1. MgC2 (C2/m): PBEsol atomic volume 11.9 Å³ per atom
2. Hf3NbC2Si2 (P-6m2): PBEsol atomic volume 14.8 Å³ per atom
3. Sc3Ru2Ga (P4/mmm): HSE06 atomic volume 17.1 Å³ per atom
4. Nb (Fd-3m): PBEsol atomic volume 18.2 Å³ per atom; vs measured: Nb (Im-3m): volume 18.56 Å³/atom (diffraction)